Calculated properties

r2SCAN run on cubic AgInVF6 (F-43m) finished: DOS within ~0.2 eV of EF = 0.905 states/eV per atom, spin polarization P close to the Fermi level = 100 %, maximum spin magnetic moment on a single atom = 1.038 Bohr magnetons
LDA run on orthorhombic Y4SnPTe2 (Cmmm), P2/m-ordered, unlike-pair fraction 62% finished: DOS within ~0.4 eV of EF = 0.379 states/eV per atom
HSE06 run on trigonal Cu7Ag2 (P-31m), shear strain of +3% between the [0001] and [1-100] directions (remark: doubtful) finished: DOS within ~0.2 eV of EF = 0.199 states/eV per atom
vdW-DF2 run on monoclinic Mg2Y2Rh4SnSi3 (C2/m) (remark: doubtful: it includes the strain energy of another functional's geometry) finished: total energy with respect to the Cm-ordered phase = 10.20 meV per atom
PBEsol run on hexagonal W2Ir3Co3 (P-6m2) finished: unit-cell edge length a = 5.352 Å, c-axis lattice parameter = 4.184 Å, mass density = 17.93 g/cm³, mean nearest-neighbour (NN) spacing = 2.595 Å
MACE-MPA-0 (machine-learned potential) run on cubic perovskite TlMnF3, uniaxially strained by +2% along [001], zero transverse strain finished: energy relative to the unstrained structure = 1.807 meV per atom, uniaxial stress (+ tensile, − compressive) = 1.742 GPa
PET-OMAD-S (machine-learned potential) run on rhombohedral Ba4Pd2Au (R-3m) finished: volume per atom = 32.5 A^3/atom
optPBE-vdW run on orthorhombic AlNbO4 (P21212) (remark: without LO-TO splitting) finished: highest phonon wavenumber at q = 0 (without LO–TO splitting) = 803 cm⁻¹
PET-OMat-S (machine-learned potential) run on tetragonal MgRh4ZnGa2 (P4/mmm), P4/mmm-ordered, unlike-pair fraction 67% finished: E − E(P4/mmm order, 100% unlike pairs) = 14.57 meV per atom
GFN1-xTB (tight binding) run on rhombohedral Pb7Se3Te4 (R-3m), R-3m-ordered, unlike-pair fraction 14% finished: total energy with respect to the R3m-ordered phase = 2.997 meV per atom
RPA@r2SCAN run on tetragonal CaZn (P4/mmm) finished: formation energy from the elements = -0.17 eV per atom
r2SCAN run on tetragonal Ti3VRh4 (I4/mmm) (remark: doubtful) finished: volume per atom = 14.5 A^3/atom
r2SCAN run on Cr3Si-type Nb3Si, -2.25% (001) biaxial strain finished: mass density = 7.892 g/cm³, mean nearest-neighbour (NN) spacing = 2.560 Å, shortest Nb–neighbor distance in the first coordination shell = 2.420 Å, longest Nb–neighbour distance in the first coordination sphere = 3.170 Å, perpendicular strain ε⊥ along the (001) normal = 2.156 % [lab value: unstrained Nb3Si (hexagonal): density 7.8 g/cm³]
LMBJ run on CdMg7S6Se2 (P3m1) finished: average electron effective mass = 0.40 m_e
r2SCAN run on pre-perovskite PbTiO3 (I4/m), under 10 GPa pressure finished: unit-cell edge length a = 11.78 Å, c-axis lattice parameter = 3.774 Å, mass density = 7.682 g/cm³, mean nearest-neighbour (NN) spacing = 1.903 Å, shortest O–neighbor distance in the first coordination shell = 1.767 Å, longest O–neighbour distance in the first coordination sphere = 1.940 Å [lab value: PbTiO3 (perovskite, P4mm) at ambient pressure: density 8.014 g/cm³ (from unit-cell volume); PbTiO3 (I4/m) at ambient pressure: a = 12.385, c = 3.82 Å (293 K, diffraction)]
PBEsol run on hexagonal AuCuFe2O4 (P-6m2), +1.2% (0001) biaxial strain (remark: doubtful: it relaxed to a cell whose proportions differ from the given one's by over 8%) finished: total magnetic moment per atom = 0.25 μB per atom
WC run on Zn2Al3 (P-3m1) finished: DOS within ~0.2 eV of EF = 0.382 states/eV per atom
r2SCAN run on ZnGa2Se4 (Fd-3m), -1.5% uniaxial strain along [110] finished: energy relative to the unstrained structure = 1.304 meV per atom, uniaxial stress (+ tensile, − compressive) = -1.245 GPa
PET-OMAD-S (machine-learned potential) run on B2Al3N4P (I-4m2) finished: lowest zone-center optical phonon frequency (negative if imaginary) = 183.6 cm⁻¹
PET-OMat-S (machine-learned potential) run on tetragonal Hf2NbGa2 (P4/mbm), in the unit cell of Ta2NbGa2 finished: Hill shear modulus = 91.79 GPa, Young's modulus (Voigt–Reuss–Hill average) = 238.2 GPa, elastic stiffness constant C11 = 311.8 GPa, elastic stiffness constant C12 = 140.9 GPa, elastic stiffness constant C13 = 156.2 GPa, elastic stiffness constant C33 = 243.5 GPa
PBEsol run on VPt3 (Pm-3m) finished: total magnetic moment per atom = 0.31 μB per atom [lab value: saturation moment per atom 0.0253 μB (Cu3Au type, atomically ordered)]
r2SCAN run on hexagonal CaAs (P-62m), under uniaxial strain of -1% in the [0001] direction finished: volume per atom = 26.3 A^3/atom [lab value: unstrained CaAs (P-62m): volume 26.39 Å³/atom (diffraction)]
evGW0@PBEsol run on tetragonal AuBSe2 (I-42d) finished: onset of the high-absorption region (α ≥ 10/μm) = 2.508 eV, reflectance at 589 nm = 33.24 %, index of refraction at 589 nm = 3.716, 589 nm extinction coefficient = 0.155, index of refraction at 193 nm = 2.222, 193 nm extinction coefficient = 1.496
r2SCAN run on rhombohedral Sn2Mg2SeTe3 (R-3m) finished: DOS within ~0.2 eV of EF = 0.029 states/eV per atom